Simulation summary

GaAl5P3Sb3 (Pmm2) by HSE06 -> calculated lowest direct band-gap energy E_dir 0.806 eV
CdLuNO (Pmma), at the lattice parameters of MgLuNO by rev-vdW-DF2 -> calculated lowest direct band-gap energy E_dir 0.742 eV
RbTlPdF3Br (Pm), +1% biaxial strain in the (001) plane by GW (G0W0 from HSE06) -> calculated lowest direct band-gap energy E_dir 4.898 eV
BaAgAsSe3 (P2_1/m) by HSE06 -> calculated lowest direct band-gap energy E_dir 0.953 eV
CaAl2S4 (R-3m) by HSE06+D3(BJ) -> calculated lowest direct band-gap energy E_dir 2.858 eV, hole conductivity effective mass (directional harmonic mean) 0.777 m₀, shear modulus (VRH average) 23.40 GPa, Young's modulus E in the Hill approximation 60.14 GPa, C11 103.2 GPa, C12 42.06 GPa; vs observed: CaAl2S4 (Fddd): band gap 4.83 eV (single crystal, 13 K, optical absorption)
ordered In0.25Ga0.25Al0.5P (P3m1) by HISS -> calculated lowest direct band-gap energy E_dir 2.329 eV
K2ScH5 (P4/mmm) by HSE06 -> calculated lowest direct band-gap energy E_dir 3.665 eV, hole conductivity effective mass (directional harmonic mean) 2.498 m₀
LaAl4AgS8 (R3m) by r²SCAN -> calculated lowest direct band-gap energy E_dir 2.066 eV
MgPbCdZnTe4 (P2/m), at the lattice parameters of MgPbCdSnTe4 by HSE06 -> calculated lowest direct band-gap energy E_dir 1.063 eV
Hg3CdSe2Te2 (Pmm2) by HSE06 -> calculated lowest direct band-gap energy E_dir 0.216 eV
MgGeSb2O8 (C2/m) by DD-RSH-CAM -> calculated lowest direct band-gap energy E_dir 4.173 eV
SnSb4Te7 (P-3m1) by PBE0 (remark: doubtful) -> calculated lowest direct band-gap energy E_dir 0.920 eV
Sr2RuH6 (Fm-3m) by optB88-vdW -> calculated lowest direct band-gap energy E_dir 2.295 eV
Mg2Cd2HgSeTe4 (Cm), -3% biaxial strain in the (010) plane, other dimensions held by HSE06 -> calculated lowest direct band-gap energy E_dir 1.701 eV, elastic strain energy 18.27 meV atom⁻¹, mean in-plane stress σ∥ (positive = tensile) -3.097 GPa
BaBiO2I (I4mm), under +4.5% shear between [100] and [001] by r²SCAN -> calculated lowest direct band-gap energy E_dir 2.644 eV
Sr2ZnO3 (Immm) by M06-HF -> calculated lowest direct band-gap energy E_dir 8.715 eV
Sr2HfS4 (Pbam), +0.5% uniaxial deformation along [010] by HSE06 -> calculated lowest direct band-gap energy E_dir 2.445 eV
Pb4SSeTe2 (R3m) by r²SCAN0 -> calculated lowest direct band-gap energy E_dir 2.698 eV
Sr2SiS4 (Ama2) by DD-RSH-CAM -> calculated lowest direct band-gap energy E_dir 5.269 eV; vs observed: Sr2SiS4 (monoclinic P21/m): band gap 4.35 eV (powder, diffuse reflectance)
ordered AlCuSTe0.5Se0.5 (Cm) by HSE06 -> calculated lowest direct band-gap energy E_dir 1.022 eV
cubic CaZrO3 (Pm-3m) by HSE06 -> calculated lowest direct band-gap energy E_dir 5.337 eV
ordered Ba1.5Sr0.5ZnPSb (Pm) by HSE06 -> calculated lowest direct band-gap energy E_dir 1.103 eV, hole conductivity effective mass (directional harmonic mean) 0.217 m₀, shear modulus (VRH average) 16.65 GPa, Young's modulus E in the Hill approximation 42.41 GPa, Poisson's ratio (Voigt–Reuss–Hill average) 0.273, polycrystalline longitudinal sound velocity 3.383 km s⁻¹
Li2LaYTe4 (P2/m) by HSE06 -> calculated lowest direct band-gap energy E_dir 1.669 eV
Ba4PBiO (I4mm), under +0.75% shear between [100] and [001] by rMGGAC -> calculated lowest direct band-gap energy E_dir 1.093 eV
strontium telluride (P6_3/mmc), at 1.5 gigapascals by r²SCAN+D3(BJ) -> calculated lowest direct band-gap energy E_dir 2.404 eV; vs observed: SrTe (Fm-3m) at ambient pressure: smallest direct gap 3.6 eV (optical spectroscopy)
Ag2CaSiTe4 (I-42m) by HSE06 -> calculated lowest direct band-gap energy E_dir 2.052 eV, hole conductivity effective mass (directional harmonic mean) 0.444 m₀
HgCd2S2Se (I-4m2) by PBEsol -> calculated lowest direct band-gap energy E_dir 0.266 eV
ordered LiSr0.5Ca0.5Sb (P-3m1) by LDA -> calculated lowest direct band-gap energy E_dir 1.018 eV
ordered Cd0.4Hg0.6S0.6Se0.4 (Imm2) by GW (G0W0 from r²SCAN) (remark: doubtful: differences from other cells or methods may come from unequal k-meshes, smearings or other settings) -> calculated lowest direct band-gap energy E_dir 0.373 eV
NaYSeTe (R3m) by DD-RSH-CAM -> calculated lowest direct band-gap energy E_dir 3.263 eV
Ba4N2HCl (R-3m) by r²SCAN -> calculated lowest direct band-gap energy E_dir 1.384 eV
Pb3GeO6 (R-3) by HSE06 -> calculated lowest direct band-gap energy E_dir 2.080 eV